DFT results

Calculations on Ga2AlN3 [I-4m2] ((110) in-plane biaxial strain of -0.75%) with PBEsol yield a volume per atom of 11 Å3/atom.
In the lab, MgTe (P63mc) shows a volume of 32.42 Å³/atom (diffraction). Calculations on wurtzite MgTe with LAK yield a volume per atom of 35 Å3/atom.
Calculations on At2I [C2] with rVV10 yield a volume per atom of 46 Å3/atom.
Calculations on Ba2ZnSeO6 [Fm-3m] ((001) in-plane biaxial strain of -1.2%) with r2SCAN+D3(BJ) yield a volume per atom of 12 Å3/atom.
Calculations on Hg2OS [Cm] with r2SCAN+D3(BJ)-ATM yield a volume per atom of 20 Å3/atom.
Calculations on VPt3Zn2 [P4/mmm] with r2SCAN-L yield a volume per atom of 14 Å3/atom.
Calculations on MgPtPdSi [Pmmm] with PBEsol yield a volume per atom of 14 Å3/atom.
Calculations on RuCu5 [R32] with PET-OMAD-S (machine-learned potential) yield a volume per atom of 12 Å3/atom.
Calculations on YScRuAg [P4mm] with r2SCAN yield a volume per atom of 20 Å3/atom.
Calculations on H [P6_3/mmc] (at a pressure of 1 GPa) with LDA yield a volume per atom of 6 Å3/atom.
With PET-OMAD-S (machine-learned potential), we obtain for NiAs-type MgSe [P63/mmc] a volume per atom of 20 Å3/atom.
With PET-MAD-S 1.6+D3(BJ) (machine-learned potential), we obtain for MgLaCuP2 [P3m1] (-2.4% biaxial strain in the (11-20) plane) a volume per atom of 20 Å3/atom.
Calculations on GeSi6C [R3m] (at a pressure of 15 GPa) with MS1 yield a volume per atom of 16 Å3/atom.
Calculations on Ca4PSbO [I4mm] with mBEEF yield a volume per atom of 24 Å3/atom.
Experimentally, unstrained ZnO (P63mc) has a volume of 11.80 Å³/atom (diffraction). With PBEsol, we obtain for ZnO [P3m1] ((0001) in-plane biaxial strain of +2.4%) a volume per atom of 12 Å3/atom.
With HISS, we obtain for BaMgAg2Si [I-4m2] a volume per atom of 24 Å3/atom.